We ran DFT-LDA on HfNb2TiO8 [Cmm2] (-1.5% uniaxial strain along [001]) and found that its net spin moment is 0.00 μ_B/atom.
When ordered Sn0.25Si0.75O2 [R3m, No. 160] is calculated with SevenNet-l3i5 (machine-learned potential), the volume per atom is 19.8 Å^3/atom.
When HfNbV2O8 [C2/m, No. 12] (ε_biax = +2.4% in the (100) plane) is calculated with PET-OMat-S (machine-learned potential), the volume per atom is 11.8 Å^3/atom.
We ran DFT (PBE) on Ta5N6 [P6_3/mcm, No. 193] (under uniaxial strain of +1% in the [11-20] direction, other dimensions fixed) and found that its mean nearest-neighbour distance is 2.158 angstrom, its shortest N–X distance (X in the first shell) is 2.142 angstrom and its maximum first-shell N–neighbour separation r_max is 2.214 angstrom.
When Pb2Ge3C5 [C2] is calculated with DFT (PBE), the volume per atom is 14.5 Å^3/atom.
When zinc-blende GaN [F-43m, No. 216] is calculated with MACE-MPA-0 (machine-learned potential), the volume per atom is 11.7 Å^3/atom. Measurements on GaN (P63mc) find a volume of 11.52 Å³/atom (diffraction).
We ran vdW-DF2 on TiPBr [P-6m2, No. 187] and found that its volume per atom is 25.6 Å^3/atom.
We ran MACE-MPA-0 (machine-learned potential) on Li2PBiO6 [R3, No. 146] and found that its GH is 25.63 GPa, its Hill-averaged Young's modulus is 67.38 GPa, its second-order elastic constant C11 is 214.2 GPa, its second-order elastic constant C12 is 93.02 GPa, its second-order elastic constant C13 is -2.65 GPa and its second-order elastic constant C33 is 68.71 GPa.
When PbTaO3 [Pm-3m, No. 221] is calculated with MACE-MPA-0 (machine-learned potential), the bulk modulus K is 181 GPa.
We ran DFT (PBEsol) on V3Fe3Co2 [P-4m2, No. 115] (ε_biax = +1% in the (001) plane) and found that its net spin moment is 1.03 μ_B/atom.
We ran DFT (PBEsol) on V2O3 [R-3m, No. 166] and found that its length of lattice vector a is 6.019 angstrom, its c is 8.663 angstrom, its density is 2.747 g cm⁻³ and its mean nearest-neighbour distance is 1.761 angstrom. In experiments on V2O3 (R-3c), the density is 4.84 g/cm³.
When ZrSn4S8Se2 [P3m1] (+1.5% biaxial strain in the (0001) plane) is calculated with HSE06@PBE, the calculated band gap is 1.54 eV.
We ran revTPSS on GeSe [P6_3/mmc, No. 194] (remark: doubtful: it includes the strain energy of another functional's geometry) and found that its ΔEf is -0.18 eV per atom. In the lab, GeSe (Pnma) shows a formation enthalpy of -50.3 kJ/mol (298.15 K).
When RuB2-type OsB2 (under an applied pressure of 4 GPa) is calculated with SCAN, the mean density of states in a window of roughly ±0.2 eV centred on EF is 0.179 states/eV per atom.
We ran DFT (PBE) on C [Fd-3m, No. 227] and found that its volume per atom is 5.7 Å^3/atom. Measurements on C (Fd-3m) find a volume of 5.67 Å³/atom (diffraction).
When a 2D slab of SnGeRhVTe6 (+4.8% in-plane biaxial strain) is calculated with hybrid DFT (HSE06), the largest atomic spin magnetic moment is 2.049 μ_B.